First-principles data

formula	symmetry	case	functional	cell volume per atom [Å3/atom]	observed
Pt7Ti	#139	(001) biaxial strain, ε = -0.5%	BEEF-vdW	15.7	-
CGe6Sn5	#6	-	HSE12	25.1	-
Pd4Pt2TiZr	#123	-	SevenNet-0 (machine-learned potential)	16.0	-
GaAl4N2P3	I-4m2	-	PET-OMAD-S (machine-learned potential)	15.7	-
C6H7N3OS	#14	under an applied pressure of 4 GPa	r2SCAN+D3(BJ)	8.6	C6H7N3OS (P21/c) at ambient pressure: volume 10.95 Å³/atom (293 K, diffraction)
Ti2NiAs	P21/m	-	PBEsol	14.5	-
Cu2S5Sr2U	#12	-	MACE-MPA-0 (machine-learned potential)	21.9	-
Pb5SrTe6	#12	-	r2SCAN	35.5	-
Pt3Ni5	R3m	no spin	PBEsol	12.4	-
Co2Ni3Pt	#156	-	MACE-MPA-0 (machine-learned potential)	12.1	-
Ca3O9TaTi2	#164	-	PBEsol	11.8	-
CaCl8MgSr2	#65	(100) biaxial strain, ε = -1%	r2SCAN	28.6	-
CaInSn	#194	under an applied pressure of 2 GPa	PBEsol	25.1	-
CrRaS2	#129	(001) biaxial strain, ε = +3%	r2SCAN	26.7	-
PtS2Se2Ti	#164	(11-20) biaxial strain, ε = -0.75%	optB88-vdW	21.0	-
FK3S	#221	-	PBEsol+D3(BJ)	23.5	-
Ag2Al5Co2Pt	#12	-	PBEsol	13.7	-
O2Pu2Se	#164	-	r2SCAN	18.7	-
Au2GaMg	#194	(11-20) biaxial strain, ε = +0.5%	WC	18.2	unstrained Au2GaMg (P63/mmc): volume 17.91 Å³/atom (297 K, diffraction)
CdTe	#166	-	rev-vdW-DF2	32.6	CdTe (F-43m): volume 34.01 Å³/atom (diffraction)
AlIrMgRh	#216	(001) biaxial strain, ε = +2%	SCAN	13.9	-
RbPbBi	P63mc	-	r2SCAN+D3(BJ)	41.6	-
Cr2Ru3Rh3Cd4	Pmmm	-	PBEsol	14.9	-
MoRu5	#65	-	HSE06	13.6	-